At the r2SCAN level, Al₅C₃N in P6₃mc (biaxially strained by +1% in the (0001) plane) shows a volume of 11.5 Å³ per atom. Measurements on unstrained Al5C3N (P63mc) find a volume of 11.22 Å³/atom (diffraction).
According to HSE06, titanium tantalum gallium carbide (TiTaGaC) in P3̄m1 has a volume of 13.8 Å³ per atom.
At the HSE06 level, Al2GaB2P5 in Cm (+4.5% uniaxial strain along [010]) shows a calculated band gap of 1.40 eV.
According to PBEsol+D3, PH₂F₃ in Cmcm has a lowest optical phonon at the zone centre (negative if imaginary) of 19.56 cm⁻¹.